Computed values

Crystal  Symmetry  Method  Remark  Result  expt.
tetragonal BaMnSb  #129  PBEsol+DMFT  not the ground state  long-time d-shell moment in the paramagnet (maximum over sites) 3.643 μB; largest equal-time local magnetic moment of any d shell 3.728 μB  -
cubic Ta2MoIr  #225  r2SCAN+SOC  -  calculated energy band gap 0.0 eV  -
rhombohedral Cs2RbNa3As2  #166  SevenNet-l3i5 (machine-learned potential)  -  average volume per atom 40 Å3/atom  -
Sn2Pb2S3Se  Cm  r2SCAN meta-GGA  without LO-TO splitting  maximum zone-center phonon frequency (no LO-TO splitting) 221 1/cm  -
TaCuPtPd  I-4m2  DFT (PBEsol)  -  B0 241 GPa  -
tetragonal ZrPtNiZn  #119  DFT (PBEsol)  -  average DOS within approximately ±0.2 eV of the Fermi level 0.634 states/eV per atom; mean Fermi speed 4.504 10⁵ m/s  -
tetragonal CsNaS  #129  DFT (PBEsol)  -  cell parameter a 4.746 angstrom; lattice parameter c 7.819 angstrom; mass per unit volume 3.544 g/cm³; avg. NN distance rNN 3.062 angstrom  a = 4.821, c = 7.856 Å (diffraction)
monoclinic Al2Te2ClBr  #8  rVV10  -  me* 0.33 m_0  -